Q: What does r²SCAN give for Na15U2P3 (#164) (remark: the magnetic order is undecided)?
A: The total magnetic moment per atom is 0.23 Bohr magnetons per atom.

Task: estimate the r²SCAN result for MgTaO3(OH) (#6).
Answer: total magnetic moment per atom 0.00 Bohr magnetons per atom

Task: estimate the r²SCAN result for TaVCN (#160).
Answer: enthalpy of formation -0.88 eV/atom

Task: estimate the r2SCAN+rVV10 result for NiICl (#160).
Answer: average volume per atom 24.4 Å3/atom

Task: estimate the r2SCAN+rVV10 result for TaNi2Si2 (#139).
Answer: theoretical density 9.37 g/cm^3, E_hull (compound itself excluded from the hull) 105 meV per atom, energy of cohesion 6.09 eV/atom and N(EF) 0.44 per eV per atom

Task: estimate the r2SCAN+U result for NaMnCrBr6 (#146).
Answer: enthalpy of formation -1.17 eV/atom

Task: estimate the r2SCAN+rVV10 result for Cs2Mn2O3N (#146).
Answer: maximum magnetic moment on an individual atom 3.32 μB, magnetic polarization J 0.00 T and E(lowest non-FM order) − E(FM) -71 meV per magnetic atom

Q: What does r2SCAN+rVV10 give for Cs3Ag2AuBi2 (C2/m)?
A: The enthalpy of formation is -0.38 eV/atom.

Q: What does PBE give for TiTa2O6 (#136)?
A: The average volume per atom is 11.8 Å3/atom.

Task: estimate the r2SCAN+rVV10 result for Cs2LiCo(CN)6 (#225).
Answer: elastic shear modulus 10 GPa and elastic modulus (E) 26 GPa

In experiments on CsTaB2O6 (Pmn21), the volume is 14.41 Å³/atom (diffraction).
Task: estimate the r²SCAN result for CsTaB2O6 (#2).
Answer: average volume per atom 14.4 Å3/atom

Task: estimate the r2SCAN+U result for CuVF8 (#2) (element: Li).
Answer: mean potential for lithium intercalation 5.45 V and Li insertion capacity 98 mAh/g

Q: What does PBE give for Fe2BeB2 (#127)?
A: The total magnetic moment per atom is 0.40 Bohr magnetons per atom.

Q: What does r2SCAN+rVV10 give for Ta7Te4 (#38)?
A: The enthalpy of formation is -0.07 eV/atom.

Task: estimate the PBE result for FeRh8 (P-3m1).
Answer: average volume per atom 13.9 Å3/atom

When FeBeSi (Γ) is measured, the density is 5.13 g/cm³.
Q: What does r²SCAN give for FeBeSi (#43)?
A: The theoretical density is 5.38 g/cm^3 and the energy of cohesion is 4.65 eV/atom.

Task: estimate the HSE06 result for BaZrSe3 (barium zirconium selenide) (#62).
Answer: calculated Eg^dir 1.37 eV

Task: estimate the r2SCAN+U result for CuCr2O7 (cupric dichromate) (#5) (element: Li).
Answer: mean potential for lithium intercalation 3.83 V and Li insertion capacity 94 mAh/g

Q: What does PBE give for CaTb2Mg2 (#139)?
A: The average volume per atom is 29.8 Å3/atom.

Task: estimate the r²SCAN result for BaLaCu2O5 (#123).
Answer: theoretical density 6.61 g/cm^3, E_hull (compound itself excluded from the hull) 59 meV per atom, energy of cohesion 5.15 eV/atom and N(EF) 0.33 per eV per atom

Task: estimate the PBE result for Cs2NiO2 (I4/mmm).
Answer: enthalpy of formation -1.13 eV/atom

Task: estimate the r2SCAN+rVV10 result for Ba6PbGe2 (P-62m).
Answer: average volume per atom 40.1 Å3/atom

Task: estimate the r2SCAN+rVV10 result for TiPO3F3 (R3).
Answer: enthalpy of formation -3.06 eV/atom

Q: What does PBE give for NiV5N4 (#187)?
A: The incompressibility is 275 GPa.

Q: What does HSE06 give for Rb2LiBiBr6 (C2/m)?
A: The calculated Eg^dir is 2.28 eV.

Task: estimate the r²SCAN result for U2W2C3 (#12).
Answer: theoretical density 14.53 g/cm^3, E_hull (compound itself excluded from the hull) 129 meV per atom, energy of cohesion 7.30 eV/atom and N(EF) 0.86 per eV per atom

Task: estimate the DD-r2SCANH with spin-orbit coupling result for Ba3CdTa2O9 (P-3m1).
Answer: calculated energy band gap 5.88 eV

Task: estimate the r²SCAN result for BaPdSi2 (#129).
Answer: calculated energy band gap 0.00 eV

Task: estimate the r²SCAN result for Li2MgPb5 (#12).
Answer: average volume per atom 26.8 Å3/atom

Q: What does rev-vdW-DF2 give for Cs2PtI6 (cesium hexaiodoplatinate(IV)) (#225)?
A: The theoretical density is 5.59 g/cm^3 and the E_hull (compound itself excluded from the hull) is -68 meV per atom.

Task: estimate the r²SCAN result for UTa4N5 (#166) (remark: the magnetic order is undecided).
Answer: maximum magnetic moment on an individual atom 1.41 μB, magnetic polarization J 0.21 T, unsigned degree of spin polarisation at EF 42 % and E(lowest non-FM order) − E(FM) 4 meV per magnetic atom

Task: estimate the r²SCAN result for ScV4N5 (#166).
Answer: theoretical density 5.92 g/cm^3, E_hull (compound itself excluded from the hull) 94 meV per atom, energy of cohesion 6.09 eV/atom and N(EF) 0.16 per eV per atom